Calculated properties

formula & space group & system & functional & remark & result & measured \\
\hline
titanium nitride & I4/mmm & fluorine dopant on a nitrogen site (FN), +0.75% biaxial strain in the (001) plane, 1/16 doping & DFT (r2SCAN) & - & density of states within about 0.4 eV of the Fermi level 0.400 states/eV per atom & - \\
rutile germanium dioxide (100) & P4$_2$/mnm & 11.1 Å thick layer & DFT (PBE) & doubtful: it includes the strain energy of another functional's geometry & surface energy 0.80 J/m2 & - \\
C15 ScAl$_2$ & - & titanium dopant on a scandium site (TiSc), 1/8 substitution & PET-MAD-S 1.6 (machine-learned potential) & - & substitution energy 0.68 eV & - \\
Sn$_4$SiGe$_3$O$_{16}$ & Immm & - & DFT (PBEsol) & - & formation energy -1.80 eV/atom & - \\
Si$_5$C (11$\bar{2}$0) & P3m1 & 5.4 Å thick layer & DFT (PBEsol) & doubtful & work function 4.82 eV & - \\
TaWO$_4$ & Cmmm & bromine dopant on an oxygen site (BrO) (next to 2 Ta and 1 W), 12.5% Br doping & DFT (r2SCAN) & - & lattice constant a 7.583 Å; lattice constant b 6.823 Å; lattice constant c 2.978 Å; mean distance from the doped site to its 3 nearest neighbours 2.509 Å; change in volume per atom 12.16 % & - \\
Zr$_2$TiN$_3$ & P$\bar{3}$m1 & - & WC & - & density of states within about 0.4 eV of the Fermi level 0.348 states/eV per atom & - \\
IrPt$_2$Ni$_5$Si$_4$ & P3m1 & silver dopant on a nickel site (AgNi) (next to 4 Ni, 3 Pt and 3 Si), 20% Ag doping & MS2 & - & density of states within about 0.4 eV of the Fermi level 0.381 states/eV per atom & - \\
ordered KBr$_{0.75}$Cl$_{0.25}$ & Pm$\bar{3}$m & - & DFT (PBEsol) & - & density 2.630 g/cm³; mean distance to the nearest neighbour 3.242 Å; lattice constant a 6.483 Å; mean distance from Cl to its 6 nearest neighbours 3.242 Å; mean distance from Br to its 6 nearest neighbours 3.242 Å & - \\
NiZnSn$_8$ (100) & C222 & 6.5 Å thick layer & DFT (PBE) & - & density of states within about 0.2 eV of the Fermi level 0.346 states/eV per atom & - \\
AlPb2TaO6 & Pmm2 & F substituting for O (site 4 of 5), 8.33% F & DFT (r2SCAN) & - & lattice constant a 4.042 Å; lattice constant b 7.774 Å; lattice constant c 3.955 Å; mean distance from the doped site to its 2 nearest neighbours 2.127 Å; change in volume per atom 1.416 % & - \\
TiNbO$_4$ (100) & Cmmm & 13.2 Å thick layer & DFT (PBE) & doubtful: it includes the strain energy of another functional's geometry & surface energy 0.45 J/m2 & - \\
ordered GaTe$_{0.5}$Se$_{0.5}$ & - & sheet, +0.5% in-plane biaxial strain & WC & doubtful & ionization energy 5.73 eV & - \\
CoTe2 & P-3m1 & sheet, 3 layers & DFT-LDA & - & work function 5.09 eV & - \\
Fe$_4$Ni & I4/mmm & - & DFT (PBE) & doubtful & density of states within about 0.2 eV of the Fermi level 1.035 states/eV per atom & - \\
cesium tin(IV) iodide double perovskite & - & - & PET-OMat-S (machine-learned potential) & - & volume 48.7 Å³/atom & volume = 43.67 Å³/atom (293 K, diffraction) \\
CoPtNi & P3m1 & neutral cobalt on the platinum site (CoPt), 27-site supercell, all Δμ = 0 relative to the elemental phases & MACE-MPA-0 (machine-learned potential) & - & formation energy 0.04 eV & - \\
HfTiS4 & - & sheet & hybrid DFT (HSE06) & - & ionization energy 6.66 eV & - \\
MgSnO2 & P21/m & (010) surface, 3.5 Å film & DFT (PBEsol) & - & mean distance to the nearest neighbour 2.003 Å; distance between the film's outermost nuclei 1.825 Å; shortest distance between two atoms 1.961 Å & - \\
ordered W$_{0.5}$Mo$_{0.5}$B$_2$ & R3m & - & MACE-MPA-0 (machine-learned potential) & - & elastic constant C44 183.5 GPa; Poisson's ratio (Hill average) 0.252 & - \\
ordered Ga$_{0.6}$Al$_{0.4}$Sb & Cm & lead dopant on an aluminum site (PbAl) (site 2 of 2), 1/6 substitution & DFT (PBE) & - & lattice constant a 7.712 Å; lattice constant b 4.444 Å; lattice constant c 18.24 Å; mean distance from the doped site to its 4 nearest neighbours 2.964 Å; change in volume per atom 2.837 % & - \\
ordered Cd$_{0.5}$Zn$_{0.5}$S (11$\bar{2}$0) & R3m & 5.9 Å thick layer & PBE+D3(BJ) & - & ionization energy 5.92 eV & - \\
nickeline (NiAs) & P63/mmc & (11-20) surface, 3.6 Å film & DFT (PBEsol) & - & surface energy 0.81 J/m2 & - \\
scandium monoselenide & - & (110) film, ≈12 Å thick, Se → S substitution at the outermost Se sites & DFT-LDA & - & calculated band gap 0.00 eV & - \\